CHGNet 0.3.0 (machine-learned potential) run on orthorhombic BaSrCdO3 (barium strontium cadmium oxide) in #44 (remark: without LO-TO splitting) finished: top optical phonon = 480 cm-1
PET-OMat-S (machine-learned potential) run on monoclinic Y2Sc3InAs6 (yttrium scandium indium arsenide) in #8 (remark: without LO-TO splitting) finished: top optical phonon = 240 cm-1
PET-OMat-S+D3(BJ) (machine-learned potential) run on Ga2AlBN4 in Pm (remark: without LO-TO splitting) finished: top optical phonon = 932 cm-1
DFT (PBEsol) run on tetragonal BAlSb2 in #115 (remark: without LO-TO splitting) finished: top optical phonon = 511 cm-1
DFT (PBE) run on tetragonal Tl2BrCl in #123 (remark: without LO-TO splitting) finished: top optical phonon = 68 cm-1
DFT (r2SCAN) run on hexagonal MgZn2Te3 (magnesium zinc telluride) in #186, in the CdZn2Te3 lattice (remark: without LO-TO splitting) finished: top optical phonon = 289 cm-1
SevenNet-0 (machine-learned potential) run on rhombohedral Na2Li2OSe in #160 (remark: without LO-TO splitting) finished: top optical phonon = 447 cm-1
DFT (PBEsol) run on L12 LiAl3 (remark: without LO-TO splitting) finished: top optical phonon = 368 cm-1
MACE-MPA-0 (machine-learned potential) run on tetragonal Ca4PSbO in #107 (remark: without LO-TO splitting) finished: top optical phonon = 375 cm-1
PET-MAD-S 1.6 (machine-learned potential) run on TaAs in P-6m2, +3% biaxial strain in the (0001) plane (remark: without LO-TO splitting) finished: top optical phonon = 245 cm-1; vs observed: unstrained TaAs (non-centrosymmetric body-centred tetragonal, I41md): highest zone-centre phonon 260.9 cm⁻¹ (single crystal, 300 K, polarized Raman scattering)
DFT (PBE) run on orthorhombic SnWO5 (tin tungsten oxide) in #31 (remark: without LO-TO splitting) finished: top optical phonon = 948 cm-1
DFT (PBE) run on trigonal S in #154 (remark: without LO-TO splitting) finished: top optical phonon = 488 cm-1; vs observed: S (orthorhombic S8, Fddd): highest zone-centre phonon 470 cm⁻¹ (powder, Raman)
DFT (PBEsol) run on tetragonal Sn4CdS5 (tin cadmium sulfide) in #119 (remark: without LO-TO splitting) finished: top optical phonon = 264 cm-1
PBE+D3 run on rhombohedral Zn2STe in #160, -0.8% (0001) biaxial strain (remark: without LO-TO splitting) finished: top optical phonon = 301 cm-1
DFT (PBE) run on fluorite-type BaCl2 (remark: without LO-TO splitting) finished: top optical phonon = 153 cm-1
CHGNet 0.3.0 (machine-learned potential) run on cubic GaAl3N4 (gallium aluminum nitride) in #215, under 12 GPa (remark: without LO-TO splitting) finished: top optical phonon = 680 cm-1
DFT (PBE) run on trigonal AgScO2 (silver scandium oxide) in #156 (remark: without LO-TO splitting) finished: top optical phonon = 714 cm-1
rev-vdW-DF2 run on orthorhombic BN in #42, +4.5% (010) biaxial strain (remark: without LO-TO splitting) finished: top optical phonon = 1111 cm-1; vs observed: unstrained BN (hexagonal, P63/mmc): highest zone-centre phonon 1370 cm⁻¹ (Lorentz oscillator parameters from literature infrared data)
DFT (r2SCAN) run on tetragonal CaAg2O2 (calcium silver oxide) in #141 (remark: without LO-TO splitting) finished: top optical phonon = 559 cm-1
DFT (PBE) run on rhombohedral ScInN2 (scandium indium nitride) in #166 (remark: without LO-TO splitting) finished: top optical phonon = 565 cm-1
DFT (PBE) run on TaW2 in Fmmm, +1.2% biaxial strain in the (001) plane (remark: without LO-TO splitting) finished: top optical phonon = 188 cm-1
DFT (PBEsol) run on orthorhombic Li2TiO3 (lithium titanium oxide) in #71, [001]–[100] shear strain: +2.25% (remark: without LO-TO splitting) finished: top optical phonon = 619 cm-1
DFT (LDA) run on Bi2Te3 in R-3m, -0.8% biaxial strain in the (0001) plane (remark: without LO-TO splitting) finished: top optical phonon = 143 cm-1; vs observed: unstrained Bi2Te3 (rhombohedral tetradymite-type, R-3m): highest zone-centre phonon 138.7 cm⁻¹ (single crystal, 15 K, polarized Raman)
DFT (PBEsol) run on alpha-Gd (remark: without LO-TO splitting) finished: top optical phonon = 98 cm-1
MACE-MPA-0 (machine-learned potential) run on Mg3InGaO6 in R3m (remark: without LO-TO splitting) finished: top optical phonon = 607 cm-1
DFT (r2SCAN) run on trigonal SnGe3 (tin germanide) in #164 (remark: without LO-TO splitting) finished: top optical phonon = 279 cm-1
SevenNet-0 (machine-learned potential) run on tetragonal Sc3Si2N3O4 in #119 (remark: without LO-TO splitting) finished: top optical phonon = 965 cm-1
DFT (r2SCAN) run on cubic Cs-K compound CsK in #221, -1% (001) biaxial strain (remark: without LO-TO splitting) finished: top optical phonon = 54 cm-1
DFT (r2SCAN) run on orthorhombic Al2SbAs in #31 (remark: without LO-TO splitting) finished: top optical phonon = 367 cm-1
PET-MAD-S 1.6 (machine-learned potential) run on rocksalt LaBi (remark: without LO-TO splitting) finished: top optical phonon = 91 cm-1
DFT (PBEsol) run on monoclinic CdZn3S4 (cadmium zinc sulfide) in #6, -1.6% (100) biaxial strain (remark: without LO-TO splitting) finished: top optical phonon = 350 cm-1
PET-OMAD-S (machine-learned potential) run on MoSe2, sheet, -3% biaxial strain in its plane (remark: without LO-TO splitting) finished: top optical phonon = 361 cm-1